WC run on Cs3Bi2Br9 (caesium bismuth bromide) (P-3m1, no. 164), point defect Cl_Br (next to 1 Bi), 1 in 18 (remark: doubtful: it includes the strain energy of another functional's geometry) finished: substitution energy = -0.28 eV
TM run on molybdic anhydride-II finished: calculated widest gap near the Fermi level = 2.111 eV, calculated gap between filled and empty levels = 2.111 eV; vs experiment: MoO3 (orthorhombic layer structure, Pbnm, Pnma): band gap 3.05 eV (298 K)
PBEsol run on Zr7P4 (P-1), S substituting for P (site 4 of 4), 1 in 16 finished: density of states within about 0.4 eV of the Fermi level = 0.677 states/eV per atom
r2SCAN run on ScHf2ZrN4 (P2/m) finished: lattice constant a = 5.546 Å, lattice constant b = 3.204 Å, lattice constant c = 5.557 Å
HSE06 run on α-divanadium pentoxide finished: calculated widest gap near the Fermi level = 3.380 eV, calculated gap between filled and empty levels = 3.380 eV; vs experiment: optical gap 2.3 eV (orthorhombic layered (Pmmn), single crystal, 300 K, transmission EELS)
r2SCAN run on Pd3Bi (Pmma), (100) surface, 7.0 Å film finished: density of states within about 0.2 eV of the Fermi level = 0.546 states/eV per atom
r2SCAN run on Ta2S3, slab model of the (110) surface, about 11 Å thick, with V for the outermost Ta (remark: doubtful: the gap is so narrow that the bands may be crossed or inverted) finished: calculated smallest direct gap = 0.110 eV
HSE06 run on Y2ZnSn (P21/m, no. 11), (010) surface, 6.3 Å film (remark: doubtful: it includes the strain energy of another functional's geometry) finished: surface energy = 1.12 J/m2